PET-OMAD-S+D3(BJ) (machine-learned potential) gives Hf2SiN4 (I-42d, no. 122) a volume of 11.9 Å3/atom. vdW-DF-cx gives BaTi3O6 (P4/mmm, no. 123) a net magnetic moment μ of 0.17 Bohr magnetons per atom. DFT (PBE) gives cubic Ag2O a volume of 18.7 Å3/atom. When it is measured, the volume is 17.98 Å³/atom (diffraction). MACE-MPA-0 (machine-learned potential) predicts that RbKAu2 (Fm-3m, no. 225) (at 1 GPa) has a lowest zone-center optical phonon frequency (negative if imaginary) of 29.95 cm⁻¹. PBE+D3(BJ) gives NbMoS4 (P-6m2, no. 187) a DOS at E_F of 0.429 states/eV per atom. PET-OMat-S (machine-learned potential) gives MgZn7O8 (Pm) (+1.6% biaxial strain in the (010) plane) a strain energy of 3.751 meV per atom and an avg. in-plane stress (+ = tension) of 3.059 GPa. DFT (PBE) gives TaNb2P3 (Cm, no. 8) (remark: doubtful) a Voigt–Reuss–Hill shear modulus of 109.7 GPa, an E_VRH of 276.9 GPa, a VRH Poisson's ratio of 0.262, a polycrystalline longitudinal sound velocity of 6.534 km s⁻¹, a v_t (polycrystal) of 3.711 km s⁻¹ and an elastic-constant Debye temperature T_D of 487.8 K. DFT (PBEsol) gives CoFe (P21/m) a formation energy of 0.02 eV/atom.